Computed values

Compound & Symmetry & Case & Functional & Remark & Result & measured \\
\hline
RbNaMg$_{2}$P$_{2}$ & P4mm, #99 & neutral Na vacancy (V$_{Na}$), 24-atom cell & mTASK & - & maximum site-projected spin moment 0.083 μB & - \\
H6 K2 Mn1(110) slab & Fm-3m & 8.6 Å thick & HSE & - & maximum site-projected spin moment 2.672 μB & - \\
Mg$_{4}$VO$_{5}$(001) surface & I4/m, #87 & 4.2 Å film & GGA-PBEsol & not the ground state & maximum site-projected spin moment 2.208 μB & - \\
Sr2FeAlO6 & P4/mmm & neutral Al vacancy, 40-atom cell & HISS & - & maximum site-projected spin moment 3.231 μB & - \\
ZnReF6 & R-3 & (11-20) surface, 10.3 Å film & HISS & - & maximum site-projected spin moment 1.826 μB & - \\
BaVS$_{2}$O$_{8}$ & R$\bar{3}$, #148 & - & r²SCAN & - & maximum site-projected spin moment 2.460 μB & - \\
Cr2TiO4 & C2/c & - & GGA-PBEsol & doubtful: it relaxed to a cell whose proportions differ from the given one's by over 8% & maximum site-projected spin moment 2.859 μB & - \\
Li2VGeO5 & P4/nmm & - & AM05+U & - & maximum site-projected spin moment 1.033 μB & - \\
K$_{2}$MnGeF$_{6}$(10$\bar{1}$0) surface & R$\bar{3}$, #148 & 5.2 Å film & HSE & - & maximum site-projected spin moment 4.264 μB & - \\
CaCuF5 & P-1 & - & HSE03 & not the ground state & maximum site-projected spin moment 1.337 μB & - \\
Ta$_{4}$Cr & - & (100) film, about 7 Å thick ({210} on the underlying cubic axes), with V for the outermost Ta & SCAN+rVV10 & doubtful & maximum site-projected spin moment 2.078 μB & - \\
La$_{3}$Ti$_{2}$N$_{6}$ & - & (101) film, about 8 Å thick (on the ordered crystal's own axes), with Cr for the outermost Ti & HISS & - & maximum site-projected spin moment 1.600 μB & - \\
Cu$_{3}$Mo$_{2}$O$_{9}$ & P$\bar{1}$, #2 & - & vdW-DF-cx & doubtful: the moment doesn't fit the electron count, so bands are partly filled on this k-mesh & maximum site-projected spin moment 0.363 μB & Cu3Mo2O9 (monoclinic P2_1/m, P21/m): ordered moment 0.5 μB (for Cu, 1.6 K, neutron powder diffraction) \\
wurtzite-derived Mg$_{2}$PN$_{3}$ & - & Re substituting for Mg (Re$_{Mg}$), 1 in 16 & AM05 & doubtful: differences from other cells or methods may come from unequal k-meshes, smearings or other settings & maximum site-projected spin moment 1.986 μB & - \\
CmCl$_{3}$(0001) surface & P6$_{3}$/m, #176 & 10.3 Å film & PBEsol+U & - & maximum site-projected spin moment 6.807 μB & - \\
potassium manganese trichloride (KMnCl$_{3}$) & P4/mbm, #127 & - & SCAN+rVV10 & not the ground state & maximum site-projected spin moment 4.557 μB & KMnCl3 (orthorhombic, Pnma): ordered moment 3.78 μB (for Mn, 1.4 K) \\
Cr2TeO6 & - & (001) film, about 9 Å thick & PBEsol+SOC & - & maximum site-projected spin moment 2.776 μB; maximum magnitude of the site-projected orbital moment 0.038 μB & - \\
KMnVF$_{6}$(11$\bar{2}$0) surface & P312, #149 & 10.9 Å film & r2SCAN+rVV10 & - & maximum site-projected spin moment 4.398 μB & - \\
iron tetraboride (FeB$_{4}$) & P6$_{3}$/mmc, #194 & - & GGA-PBEsol & doubtful & maximum site-projected spin moment 0.443 μB & - \\
CaFeO$_{2}$Cl(100) surface & C2/m, #12 & 4.7 Å film & HSE & not the ground state & maximum site-projected spin moment 2.541 μB & - \\
MnHgC$_{4}$N$_{4}$Se$_{4}$ & P1, #1 & P substituting for Se (P$_{Se}$), 1 in 8 & LDA & - & maximum site-projected spin moment 4.596 μB & - \\
plutonium(III) iodide (PuI$_{3}$) & Cmcm, #63 & - & HSE06+D3(BJ) & - & maximum site-projected spin moment 4.918 μB & - \\
Na$_{2}$HSI & P2$_{1}$/m, #11 & P substituting for S (P$_{S}$), 1 in 8 & GAM & doubtful: differences from other cells or methods may come from unequal k-meshes, smearings or other settings & maximum site-projected spin moment 0.370 μB & - \\
Zr$_{2}$MoO$_{6}$ & C2/m, #12 & - & r2SCAN+rVV10 & - & maximum site-projected spin moment 1.772 μB & - \\